CeK2O8P2 [I41/amd] by r2SCANh → calculated Eg^dir 2.77 eV [experiment: CeK2O8P2 (P21/c): band gap = 2.46 eV (optical absorption)]
B1 lead sulfide, geometry optimized at the r²SCAN+rVV10 level by G0W0 from r2SCAN, plus r2SCAN's shift by spin-orbit coupling → calculated Eg^dir 0.42 eV [experiment: smallest direct gap = 0.41 eV (rocksalt, 300 K)]